Calculated properties

In experiments on SiO2 (P213), the volume is 15.29 Å³/atom (diffraction). SevenNet-l3i5+D3(BJ) (machine-learned potential) predicts that SiO2 (P213) has a volume per atom of 14.6 Å³ per atom.
DFT-PBE predicts that BaCrSb2 (I4/mmm) (-0.75% uniaxial strain along [001]) has a calculated VBM–CBM gap of 0.00 eV.
RPBE predicts that GePdNi2Si4 (Pm) has a DOS within ~0.2 eV of E_F of 0.380 states/eV per atom.
HSE06@PBE gives MgCd3O4 (P3m1) (+1% uniaxial strain along [0001]) a calculated VBM–CBM gap of 1.43 eV.
DFT (LDA) predicts that Au2Ba (P6/mmm) has a formation enthalpy of -0.66 eV atom⁻¹.
When GaTe0.5Se0.5 (alloy, monoclinic, C2/m) is measured, the band gap is 1.8 eV (nanostructure, photoluminescence). HSEsol predicts that ordered GaTe0.5Se0.5 (R3m) (at 2 GPa) has a calculated VBM–CBM gap of 0.68 eV.
DFT-PBE gives Sc2YN3 (Immm) a minimum optical phonon frequency ω_min at the Γ point (imaginary modes negative) of 134.3 cm^-1.
SCAN predicts that ordered CoGe0.5Si0.5 (P2_1/m) has a DOS within ~0.2 eV of E_F of 0.256 states/eV per atom, a spin polarization around the Fermi energy of 3.24 % and a largest on-site spin moment of 0.620 μ_B.
revPBE+D3(BJ) predicts that ZnMg5O6 (C2/m) ((010) in-plane biaxial strain of +0.75%) (remark: doubtful) has a hole eff. mass (directional harmonic avg.) of 2.207 m0.
HSE06@PBE predicts that YSiGeNbS8 (I-4m2) has a calculated VBM–CBM gap of 1.65 eV.
DFT-PBEsol gives ordered ZnSe0.5S0.5 (P-4m2) an incompressibility of 71 GPa.
optB88-vdW predicts that AgCu2Ga (F-43m) has a DOS within ~0.2 eV of E_F of 0.275 states/eV per atom and an avg. Fermi velocity v_F of 11.81 10⁵ m/s.
HSE06@PBE predicts that KYSn2O6 (Amm2) (at 7.5 GPa) has a calculated VBM–CBM gap of 3.75 eV.
DFT (LDA) gives CdPb3S4 (R-3m) ((0001) plane strained biaxially by +3%, remaining dimensions unchanged) a m_e* of 0.15 m0.
r2SCAN+rVV10 predicts that Pb3SeO6 (Cmcm) (at 1.5 GPa) has a volume per atom of 17.9 Å³ per atom.
DFT-PBEsol gives a sheet of SnSe a mean nearest-neighbour distance of 2.691 Å, a thickness between the outermost atoms of 2.692 Å, a cell parameter a of 4.229 Å, a b of 4.232 Å and a ⟨d⟩ from the Sn site to its 5 NNs of 2.932 Å.